{"compound": "alpha-HgS", "method": "PBE+D3(BJ)", "lattice constant c [Å]": 9.510, "density [g/cm³]": 8.112, "mean distance to the nearest neighbour [Å]": 2.410, "shortest distance from Hg to its first shell of neighbours [Å]": 2.410, "longest distance from Hg to its first shell of neighbours [Å]": 2.410, "measured": "a = 4.16, c = 9.54 Å (cinnabar), density 8.1 g/cm³ (cinnabar)"}
{"compound": "trigonal MgB₂H₈", "space_group": "P3̄m1, No. 164", "method": "PBE+D3(BJ)", "remark": "doubtful", "lattice constant c [Å]": 5.667}
{"compound": "chalcopyrite ZnSiAs₂", "space_group": "I4̄2d, No. 122", "system": "-3% biaxial strain in the (100) plane", "method": "DFT-PBEsol", "lattice constant c [Å]": 10.59, "density [g/cm³]": 4.891, "mean distance to the nearest neighbour [Å]": 2.360, "shortest distance from Si to its first shell of neighbours [Å]": 2.340, "longest distance from Si to its first shell of neighbours [Å]": 2.349, "measured": "unstrained ZnSiAs2 (chalcopyrite, I-42d): a = 5.61, c = 10.88 Å (298 K), density 4.7 g/cm³"}
{"compound": "LaPd2Sb2", "space_group": "P4/nmm", "system": "-1% biaxial strain in the (100) plane", "method": "DFT (r2SCAN)", "lattice constant c [Å]": 10.31, "density [g/cm³]": 8.675, "mean distance to the nearest neighbour [Å]": 2.783, "shortest distance from Sb to its first shell of neighbours [Å]": 2.594, "longest distance from Sb to its first shell of neighbours [Å]": 2.697, "strain normal to the (100) plane [%]": 1.226, "measured": "unstrained LaPd2Sb2 (CaBe2Ge2 type, P4/nmm): a = 4.568, c = 10.266 Å (polycrystal, x-ray diffraction)"}
{"compound": "Zr5Al2C3", "space_group": "R-3m", "system": "-1.5% uniaxial strain along [11-20]", "method": "DFT (r2SCAN)", "lattice constant c [Å]": 51.96, "density [g/cm³]": 5.524, "mean distance to the nearest neighbour [Å]": 2.431, "shortest distance from Zr to its first shell of neighbours [Å]": 2.245, "longest distance from Zr to its first shell of neighbours [Å]": 2.393, "mean transverse strain [%]": 0.299}
{"compound": "hexagonal Co₆WTa", "space_group": "P6̄m2, No. 187", "system": "-1% biaxial strain in the (10-10) plane", "method": "DFT-PBE", "lattice constant c [Å]": 4.083, "density [g/cm³]": 12.83, "mean distance to the nearest neighbour [Å]": 2.474, "shortest distance from Ta to its first shell of neighbours [Å]": 2.542, "longest distance from Ta to its first shell of neighbours [Å]": 2.578, "strain normal to the (10-10) plane [%]": 0.762}
{"compound": "tetragonal FePt₃", "space_group": "P4/mmm, No. 123", "system": "+0.8% uniaxial strain along [100]", "method": "DFT (LDA)", "lattice constant c [Å]": 3.793, "density [g/cm³]": 18.91, "mean distance to the nearest neighbour [Å]": 2.696, "shortest distance from Fe to its first shell of neighbours [Å]": 2.696, "longest distance from Fe to its first shell of neighbours [Å]": 2.724, "mean transverse strain [%]": -0.278, "measured": "unstrained FePt3 (isoferroplatinum, Pm-3m): density 18.41 g/cm³ (calculated from X-ray cell)"}
{"compound": "tetragonal AlFe₂Mn", "space_group": "I4/mmm, No. 139", "system": "+1.5% biaxial strain in the (100) plane", "method": "DFT-PBEsol", "lattice constant c [Å]": 5.670, "density [g/cm³]": 7.180, "mean distance to the nearest neighbour [Å]": 2.421, "shortest distance from Al to its first shell of neighbours [Å]": 2.425, "longest distance from Al to its first shell of neighbours [Å]": 2.457, "strain normal to the (100) plane [%]": -0.770}
{"compound": "rhombohedral ordered SnS₀.₅Se₀.₅", "space_group": "R3̄m, No. 166", "system": "-1% biaxial strain in the (11-20) plane", "method": "DFT-PBEsol", "lattice constant c [Å]": 20.04, "density [g/cm³]": 5.856, "mean distance to the nearest neighbour [Å]": 2.873, "shortest distance from S to its first shell of neighbours [Å]": 2.851, "longest distance from S to its first shell of neighbours [Å]": 2.882, "strain normal to the (11-20) plane [%]": 0.860}
{"compound": "tetragonal VIrSr₂O₆", "space_group": "I4/m, No. 87", "system": "+2% biaxial strain in the (110) plane", "method": "DFT (r2SCAN)", "lattice constant c [Å]": 8.007, "density [g/cm³]": 7.061, "mean distance to the nearest neighbour [Å]": 2.048, "shortest distance from Ir to its first shell of neighbours [Å]": 2.006, "longest distance from Ir to its first shell of neighbours [Å]": 2.062, "strain normal to the (110) plane [%]": -1.565}
{"compound": "trigonal CdMgSSe", "space_group": "P3m1, No. 156", "system": "-2.4% biaxial strain in the (10-10) plane", "method": "DFT-PBE", "lattice constant c [Å]": 6.700, "density [g/cm³]": 3.998, "mean distance to the nearest neighbour [Å]": 2.530, "shortest distance from Cd to its first shell of neighbours [Å]": 2.544, "longest distance from Cd to its first shell of neighbours [Å]": 2.623, "strain normal to the (10-10) plane [%]": 2.482}
{"compound": "hexagonal CdTe", "space_group": "P6₄22, No. 181", "method": "DFT-PBEsol", "remark": "doubtful", "lattice constant c [Å]": 10.27}
{"compound": "tetragonal Ti₄TaC₅", "space_group": "I4/mmm, No. 139", "system": "-0.8% biaxial strain in the (100) plane", "method": "DFT-PBE", "lattice constant c [Å]": 21.62, "density [g/cm³]": 6.968, "mean distance to the nearest neighbour [Å]": 2.137, "shortest distance from Ti to its first shell of neighbours [Å]": 2.108, "longest distance from Ti to its first shell of neighbours [Å]": 2.223, "strain normal to the (100) plane [%]": 0.437}
{"compound": "rhombohedral AgNaClI", "space_group": "R3m, No. 160", "system": "at 2 GPa", "method": "DFT-PBE", "remark": "doubtful", "lattice constant c [Å]": 19.68}
{"compound": "rhombohedral SnSb₇", "space_group": "R3m, No. 160", "system": "+0.5% uniaxial strain along [11-20]", "method": "DFT-PBE", "lattice constant c [Å]": 11.63, "density [g/cm³]": 6.365, "mean distance to the nearest neighbour [Å]": 2.936, "shortest distance from Sb to its first shell of neighbours [Å]": 2.922, "longest distance from Sb to its first shell of neighbours [Å]": 3.454, "mean transverse strain [%]": -0.189}
{"compound": "tetragonal Ni₂CoSi₆", "space_group": "I4/mmm, No. 139", "system": "+2% uniaxial strain along [100]", "method": "DFT-PBE", "lattice constant c [Å]": 16.02, "density [g/cm³]": 4.808, "mean distance to the nearest neighbour [Å]": 2.328, "shortest distance from Si to its first shell of neighbours [Å]": 2.319, "longest distance from Si to its first shell of neighbours [Å]": 2.727, "mean transverse strain [%]": -0.573}
{"compound": "trigonal La₂O₃", "space_group": "P3̄m1, No. 164", "system": "+2.4% biaxial strain in the (10-10) plane", "method": "DFT (LDA)", "lattice constant c [Å]": 6.093, "density [g/cm³]": 6.805, "mean distance to the nearest neighbour [Å]": 2.387, "shortest distance from O to its first shell of neighbours [Å]": 2.337, "longest distance from O to its first shell of neighbours [Å]": 2.756, "strain normal to the (10-10) plane [%]": -2.487, "measured": "unstrained La2O3 (D5_2 type, P-3m1): a = 3.94, c = 6.14 Å; unstrained La2O3 (P-3m1): density 6500 kg/m³"}
{"compound": "tetragonal TiNbHf₂O₈", "space_group": "P4̄2m, No. 111", "system": "+0.75% biaxial strain in the (001) plane", "method": "DFT-PBEsol", "remark": "doubtful: the cells may be in different spin or electronic states, so their differences needn't come from the stated change", "lattice constant c [Å]": 4.922, "density [g/cm³]": 8.210, "mean distance to the nearest neighbour [Å]": 1.958, "shortest distance from Ti to its first shell of neighbours [Å]": 1.873, "longest distance from Ti to its first shell of neighbours [Å]": 1.873, "strain normal to the (001) plane [%]": -0.796}
{"compound": "hexagonal ScTe", "space_group": "P6₃/mmc, No. 194", "system": "+3% uniaxial strain along [11-20]", "method": "DFT (r2SCAN)", "lattice constant c [Å]": 13.61, "density [g/cm³]": 5.561, "mean distance to the nearest neighbour [Å]": 2.919, "shortest distance from Sc to its first shell of neighbours [Å]": 2.898, "longest distance from Sc to its first shell of neighbours [Å]": 3.010, "mean transverse strain [%]": -0.948, "measured": "unstrained ScTe (P63/mmc): a = 4.097, c = 13.602 Å (293 K, diffraction); unstrained ScTe (hexagonal, P63/mmc): density 5.65 g/cm³ (298 K)"}
{"compound": "tetragonal WRbAs₂F", "space_group": "P4/mmm, No. 123", "method": "DFT (r2SCAN)", "remark": "doubtful", "lattice constant c [Å]": 4.474}
{"compound": "hexagonal AlBAs₂", "space_group": "P6̄m2, No. 187", "method": "PBE+D3(BJ)", "remark": "doubtful", "lattice constant c [Å]": 6.819}
{"compound": "tetragonal NbK₃O₈", "space_group": "I4̄2m, No. 121", "system": "+3.6% biaxial strain in the (100) plane", "method": "DFT (r2SCAN)", "lattice constant c [Å]": 8.025, "density [g/cm³]": 2.959, "mean distance to the nearest neighbour [Å]": 1.845, "shortest distance from Nb to its first shell of neighbours [Å]": 2.010, "longest distance from Nb to its first shell of neighbours [Å]": 2.063, "strain normal to the (100) plane [%]": -1.691, "measured": "unstrained NbK3O8 (I-42m): c = 7.872 Å (powder X-ray diffraction)"}
{"compound": "tetragonal Ni₂CoRuSi₈", "space_group": "P4mm, No. 99", "system": "-4.5% biaxial strain in the (100) plane", "method": "DFT-PBEsol", "lattice constant c [Å]": 10.53, "density [g/cm³]": 5.491, "mean distance to the nearest neighbour [Å]": 2.266, "shortest distance from Co to its first shell of neighbours [Å]": 2.208, "longest distance from Co to its first shell of neighbours [Å]": 2.336, "strain normal to the (100) plane [%]": 4.629}
{"compound": "tetragonal Mn₂Mg₂N", "space_group": "P4/mmm, No. 123", "system": "+1% uniaxial strain along [100]", "method": "DFT-PBE", "remark": "not the ground state", "lattice constant c [Å]": 3.651, "density [g/cm³]": 4.117, "mean distance to the nearest neighbour [Å]": 2.170, "shortest distance from Mn to its first shell of neighbours [Å]": 1.825, "longest distance from Mn to its first shell of neighbours [Å]": 3.087}